First-principles data

Hf3ZrCN (Amm2, orthorhombic) / GGA-PBEsol / volume per atom 15.7 A^3/atom
TiVMnCo (P4mm, tetragonal) / GGA-PBEsol / volume per atom 12.1 A^3/atom
TaNbN2 (P-6m2, hexagonal) / GGA-PBE / volume per atom 10.9 A^3/atom
Ca3BN3 (P4/mmm) / MACE-MPA-0 (machine-learned potential) / volume per atom 14.9 A^3/atom; vs experimental value: volume = 14.78 Å³/atom (diffraction)
orthorhombic MgGeN2 (Pna21) / GGA-PBEsol / volume per atom 11.8 A^3/atom
CdInGaO4 (Imma, orthorhombic) / GGA-PBE / volume per atom 13.1 A^3/atom
Ta2NbC3 (I4/mmm, tetragonal) / GGA-PBE / volume per atom 11.2 A^3/atom
L10 titanium monoaluminide / GGA-PBEsol / volume per atom 15.8 A^3/atom
SiGe5N8 (Pm, monoclinic) / GGA-PBEsol / volume per atom 12.0 A^3/atom
Bi2Te3 (R-3m) / vdW-DF-C09 / volume per atom 34.3 A^3/atom; vs experimental value: volume = 33.87 Å³/atom (diffraction)
HfSnO4 (I41/amd) / MACE-MPA-0+D3(BJ) (machine-learned potential) / volume per atom 13.2 A^3/atom
ZrHfSiO6 (P2, monoclinic) / MACE-MPA-0 (machine-learned potential) / volume per atom 21.2 A^3/atom
cubic cadmium(II) selenide (F-43m, cubic) / GGA-PBEsol / volume per atom 28.3 A^3/atom; vs experimental value: CdSe (P63mc): volume = 28.05 Å³/atom (diffraction)
ThSe2S (Pm) / rVV10 / volume per atom 28.6 A^3/atom
rock-salt lead monoselenide (Fm-3m, cubic) / SevenNet-0 (machine-learned potential) / volume per atom 30.1 A^3/atom; vs experimental value: volume = 28.71 Å³/atom (diffraction)
Ge5Si (Imm2, orthorhombic) / PET-MAD-S 1.6 (machine-learned potential) / volume per atom 22.4 A^3/atom
W2Mo (Fmmm, orthorhombic) / EAM (force field) / volume per atom 15.8 A^3/atom
Nb2AsP (Pc, monoclinic) / PET-OMAD-S (machine-learned potential) / volume per atom 16.4 A^3/atom
YCuZn2 (Fm-3m, cubic) / rSCAN / volume per atom 16.9 A^3/atom
scheelite SrWO4 (I41/a) / GGA-PBEsol / volume per atom 14.4 A^3/atom
BiSbS3 (C2/m, monoclinic) / r2SCAN+D3(BJ) / volume per atom 25.8 A^3/atom
Pt2NiPd2 (Cm, monoclinic) / PET-OMat-S (machine-learned potential) / volume per atom 14.6 A^3/atom
In3AlN4 (Pm, monoclinic) / PET-OMAD-S (machine-learned potential) / volume per atom 14.1 A^3/atom
CoNi2 (P-3m1, trigonal) / LDA / volume per atom 10.0 A^3/atom